Simulation summary

rev-vdW-DF2 gives Al6 S1 Se5 (P3m1) (-1.5% biaxial strain in the (0001) plane) a theoretical band gap of 1.28 eV.

LDA+SOC predicts that S3 Te1 Ti2 (P3m1) has a density of states within about 0.2 eV of the Fermi level of 0.365 states/eV per atom.

N12 gives SrFe2O6 (P63/mcm) (remark: not the ground state) a volume of 12.2 Å³ per atom.

optPBE-vdW predicts that C1 Si1 Ti3 (Cmcm) has a volume of 13.7 Å³ per atom.

DFT (LDA) gives As4 Ga3 P2 Sb3 (P3m1) (remark: doubtful: it includes the strain energy of another functional's geometry) an energy of formation of 0.07 eV per atom.

HSE06+D3 gives CAtN (R3m) a theoretical smallest direct gap of 5.109 eV.

DFT (PBEsol) gives delafossite LaCuO2 (R-3m) (-0.8% biaxial strain in the (10-10) plane) a volume of 17.5 Å³ per atom. In the lab, unstrained LaCuO2 (R-3m) shows a volume of 18.10 Å³/atom (diffraction).

MACE-MPA-0 (machine-learned potential) gives lead magnesium selenide (PbMg₅Se₆) (C2/m) a volume of 22.5 Å³ per atom.

HSE06+D3 gives C₂₀H₁₄S₂ (P2₁/c) a lattice constant a of 14.12 Å, a lattice constant b of 7.506 Å, a lattice constant c of 7.006 Å, a density of 1.445 g/cm³, a mean distance to the nearest neighbour of 1.202 Å and a β of the conventional cell of 99.59 °.

SCAN0 gives C₈H₁₂N₄ (P1̄) a theoretical band gap of 5.86 eV.

rev-vdW-DF2 predicts that Mg2 S3 Sc2 Te2 (P3̄m1) (remark: without LO-TO splitting) has a top optical phonon of 458 cm⁻¹.

LAK gives Au2 Cd1 Ge1 S4 (Pmn2₁) a theoretical band gap of 1.64 eV.